Computed values

HSE06 run on Rb2CaZnF6 [#225] finished: computed smallest direct gap = 8.280 eV
PBEsol+D3 run on ordered CdS0.75Te0.25 [#115] finished: computed smallest direct gap = 0.693 eV
HSE06 run on GeBi2Se4 [R-3m], at 0.5 GPa finished: computed smallest direct gap = 0.815 eV
HSE06 run on PbVAsO6 [#149] finished: computed smallest direct gap = 1.617 eV, hole effective mass (harmonic mean over directions) = 0.599 m_e, arithmetic mean of the Voigt and Reuss shear moduli = 46.91 GPa, Hill Young's modulus EH = 124.3 GPa, elastic tensor component C11 = 256.9 GPa, elastic tensor component C12 = 138.6 GPa
M06-HF run on wurtzite magnesium telluride, +1.5% [11-20]/[0001] shear strain finished: computed smallest direct gap = 7.484 eV; vs measured: unstrained MgTe (β, wurtzite, P63mc): band gap = 3.49 eV (direct)
LAK run on Sr2HgO2Cl2 [C2/m], +1% biaxial strain in the (001) plane, other dimensions held finished: computed smallest direct gap = 4.386 eV
r²SCAN run on Ba6Bi3IBr2 [#12] finished: computed smallest direct gap = 1.235 eV
LDA run on ordered In0.4Al0.6P [#119], at 2 GPa finished: computed smallest direct gap = 1.268 eV
GGA-PBEsol run on ordered Ge0.25Si0.75 [#8] finished: computed smallest direct gap = 0.755 eV
TASK run on NaK3TiS4 [#215], at the lattice parameters of NaAg3TiS4 finished: computed smallest direct gap = 2.066 eV
revPBE0 run on beta-mercury(II) sulfide [#216] finished: computed smallest direct gap = 1.184 eV; vs measured: HgS (F-43m): optical gap = 0.54 eV (film, absorption edge from transmission and reflection)
CAM-B3LYP+SOC run on Sr2Ca2Zn2P2BiSb [#8] finished: computed smallest direct gap = 2.858 eV
LDA run on Al3PSb2 [P3m1], +0.8% uniaxial strain along [0001] finished: computed smallest direct gap = 0.170 eV
HSE06 run on AgZnPO4 (silver zinc phosphate) [#82], -0.8% (001) biaxial strain finished: computed smallest direct gap = 4.348 eV, strain energy = 0.361 meV atom⁻¹, half-trace of the in-plane stress tensor (compression negative) = -0.496 GPa
HSEsol run on RbLaHgBr6 [#149], at 1 GPa finished: computed smallest direct gap = 3.310 eV
GW (G0W0@HSE06) run on C40 chromium disilicide [#180], uniaxial [11-20] strain of +4.5%, laterally clamped finished: computed smallest direct gap = 0.878 eV; vs measured: unstrained CrSi2 (P6222): smallest direct gap = 0.67 eV (optical absorption)
GGA-PBEsol run on BaTaNbO6 [#8] finished: computed smallest direct gap = 3.708 eV
HSE06 run on In5AlN6 [#115] finished: computed smallest direct gap = 0.961 eV
RS-DDH run on ordered Ga0.25Al0.75N [#160], -1% (0001) biaxial strain finished: computed smallest direct gap = 5.042 eV; vs measured: Ga0.25Al0.75N (alloy, wurtzite, P63mc): band gap = 5.25 eV (film, 300 K, deep-UV photoluminescence)
SCAN run on RbBa2SbO [P4/mmm], on the lattice of KBa2SbO finished: computed smallest direct gap = 0.534 eV
mBEEF run on wurtzite CdSe [P63mc], -1% biaxial strain in the (10-10) plane finished: computed smallest direct gap = 1.270 eV; vs measured: unstrained CdSe (P63mc): band gap = 1.74 eV (300 K)
HSE06 run on InAl3P2As2 [#38], uniaxial [100] strain of +3.6%, laterally clamped finished: computed smallest direct gap = 2.060 eV
TASK run on CNH6F [#160], +0.5% (0001) biaxial strain finished: computed smallest direct gap = 9.473 eV
r²SCAN run on ZnLi2SiS4 [Pmn21] finished: computed smallest direct gap = 3.407 eV